Calculated properties

## cubic Li2AuGe in F-43m, no. 216
PET-MAD-S 1.6 (machine-learned potential) results
cell volume per atom: 15 Å³/atom
measured: volume = 14.68 Å³/atom (diffraction)

## chalcopyrite MgSiN2 in I-42d, +1.6% uniaxial strain along [001]
PET-OMAD-S (machine-learned potential) results
cell volume per atom: 11 Å³/atom